According to PET-OMAD-S (machine-learned potential), LaLi3 in Pm-3m has an enthalpy of formation of 0.35 eV per atom.

At the r2SCAN meta-GGA level, Mo (+3% uniaxial deformation along [111], cell otherwise fixed) shows an ab-plane electron-phonon resistivity at 300 K of 6.098 micro-ohm cm, an e-ph resistivity at 300 K (I ∥ c) of 6.110 micro-ohm cm, a λ of 0.440 and an electron mean free path at 300 K of 12.28 nm. Experimentally, unstrained Mo (Im-3m) has a resistivity of 5.4 μΩ cm (298 K), a resistivity of 5.03 μΩ cm (273 K, ideal part, residual resistivity excluded) and an electron–phonon coupling constant of 0.41 (by McMillan's formula, inverted McMillan formula from Tc and the Debye temperature).